First-principles data

| compound | symmetry | case | method | remark | result | experiment |
|---|---|---|---|---|---|---|
| tetragonal GeHf4O16Si2Sn | P-4m2 | neutral tin-on-hafnium antisite (site 3 of 3), 24-atom cell | DFT-PBEsol | - | computed largest spacing between adjacent energy levels near the Fermi level 2.593 eV; computed E_LUMO − E_HOMO 2.593 eV | - |
| PdAu | - | (110) film, about 10 Å thick ({100} on the underlying cubic axes) | DFT (LDA) | doubtful | DOS within ~0.2 eV of EF 0.865 states/eV per atom | - |
| rhombohedral CHfNZr | R3m | neutral nitrogen vacancy defect, 28-atom cell | DFT-PBEsol | - | mean radial displacement of the defect's first coordination shell (positive outward) 0.063 Å; maximum host-atom displacement 0.068 Å | - |
| rock-salt indium nitride | - | - | PW91 | doubtful | polycrystalline longitudinal sound velocity 5.902 km/s; polycrystalline transverse sound velocity 3.373 km/s; elastic-constant Debye temperature TD 475.2 K | InN (wurtzite, P63mc): Debye temperature = 660 K (calorimetric, calorimetry) |
| rock-salt PbTe | Fm-3m | - | DFT-r2SCAN | - | volume 34.9 Å³/atom | volume = 33.60 Å³/atom (diffraction) |
| InGaSe2 | R3m | sheet, 4 layers | DFT (LDA) | doubtful | electron affinity (EA) 5.39 eV | - |
| MgZnO2 | P3m1 | Al substituting for Zn (site 3 of 3), 1 in 9 | DFT-PBEsol | doubtful | energy of substitution -2.75 eV | - |
| SnPbSi2CGe3 | Pm | - | MACE-MPA-0 (machine-learned potential) | - | polycrystalline transverse sound velocity 2.095 km/s; elastic-constant Debye temperature TD 247.4 K | - |
| Cu3Au-type HfRh3(111) slab | - | 9.0 Å film | DFT-PBEsol | - | DOS within ~0.2 eV of EF 1.025 states/eV per atom | - |
| dhcp cobalt(0001) slab | P63/mmc | 4.0 Å film | DFT-PBEsol | - | surface energy per unit area 2.47 J/m2 | Co (Fm-3m): mean surface energy = 1.95 J/m² (solid-vapour, near melting point) |
| monoclinic ordered Hf0.125Ti0.875Si | Pm | neutral titanium vacancy defect (site 2 of 7), 32-atom cell | DFT-r2SCAN | - | mean radial displacement of the defect's first coordination shell (positive outward) -0.061 Å; maximum host-atom displacement 0.121 Å | - |
| BiAsO4 | I41/a | (001) surface, 11.6 Å film | DFT-PBEsol | - | VBM depth below vacuum 7.26 eV | - |
| Ga3PAs2 | P3m1 | - | DFT (LDA) | - | volume 21.6 Å³/atom | - |
| hexagonal lithium iodide(10-10) slab | - | 7.9 Å film | DFT-PBE | - | VBM depth below vacuum 6.60 eV | LiI (Fm-3m): ionisation energy = 7.3 eV (photoemission threshold) |
| Ge2SeS | Pmc21 | sheet, 1 layer | DFT (LDA) | - | VBM depth below vacuum 4.92 eV | Ge2SeS (alloy, Pnma): ionisation energy = 5.6 eV (XPS) |
| hexagonal hafnium nitride | P63/mmc | - | DFT-PBE | - | volume 11.8 Å³/atom | HfN (Fm-3m): volume = 11.53 Å³/atom (diffraction) |
| tetragonal tungsten digermanide | I4/mmm | neutral germanium vacancy defect, 27-atom cell, W-rich | PET-OMat-S (machine-learned potential) | - | formation energy 1.43 eV | - |
| hexagonal OTe2Y2 | P-6m2 | - | HSE06@PBE | - | computed minimum direct band gap 1.602 eV | - |
| monoclinic AlIn3N8Sc2Y2 | P2 | - | DFT-PBE | doubtful: the cell and its end members may not have kept one structure | mixing enthalpy with respect to Cmm2 Y2Sc3In3N8 and Cmm2 Y2Al3In3N8 72.92 meV/atom | - |
| tetragonal As2In4PSb | P-42m | - | PET-MAD-S 1.6 (machine-learned potential) | - | polycrystalline longitudinal sound velocity 3.982 km/s; polycrystalline transverse sound velocity 2.093 km/s; elastic-constant Debye temperature TD 226.2 K | - |
| trigonal BeSe2Zn | P3m1 | - | HSE06@PBE | - | computed bandgap 3.13 eV | - |
| orthorhombic lead selenide | Cmcm | ultrathin sheet, 4 layers | DFT-PBE | - | electron affinity (EA) 3.52 eV | PbSe (Fm-3m): electron affinity = 4.2 eV |
| rock-salt rubidium bromide(110) slab | - | 19.4 Å film | DFT-PBEsol | - | VBM depth below vacuum 5.49 eV | - |
| HfZrO4 | - | (010) film, about 7 Å thick ({100} on the underlying tetragonal axes), with Se for the outermost O | DFT-HSE06 | doubtful: the step to a band edge, which was taken from another method's bands, may not hold here | computed minimum direct band gap 0.669 eV | - |